With PBE+D3, we obtain for PtAs2 (space group Pa-3) a c33 of 319 GPa, a c44 of 72.4 GPa and a c66 of 72.4 GPa.
Measurements on AgInS2 (I-42d) find a band gap of 1.87 eV (chalcopyrite, 300 K). Calculations on chalcopyrite AgInS2 (space group I-42d, No. 122) (on the r2SCAN structure) with r²SCANh yield a calculated Eg (direct) of 1.42 eV.
Calculations on CrOCl (space group Pmmn) with vdW-DF-cx yield a c33 of 18.5 GPa, a c44 of 9.3 GPa and a c66 of 41.8 GPa.
Experimentally, SiP2O7 (P21/c) has a volume of 10.88 Å³/atom (diffraction). With PBE, we obtain for cubic SiP2O7 (space group Pa-3, No. 205) a volume of 11.6 Å3/atom.